[PBEsol] cubic C (space group Fd-3m, no. 227), uniaxially strained by +0.8% along [001]: calculated band gap = 3.91 eV; vs expt.: unstrained C (diamond, Fd-3m): band gap 5.4 eV (298 K)
[LDA] fcc Pd, +2.4% axial strain along [001] at fixed cross-section: density of states within about 0.2 eV of the Fermi level = 2.183 states/eV per atom, mean Fermi velocity = 2.930 10⁵ m/s, Drude plasma energy (mean over directions) = 7.305 eV, Drude plasma energy (in the basal plane) = 7.297 eV, Drude plasma energy (along c) = 7.320 eV, resistivity times mean free path, ρλ (mean over directions) = 4.097 10⁻¹⁶ Ω m²; vs expt.: unstrained Pd (Fm-3m): plasma energy 5.46 eV (Drude fit by eye to infrared optical constants), plasma energy 5.67 eV (from infrared Drude fit, optical), plasma energy 5.5 eV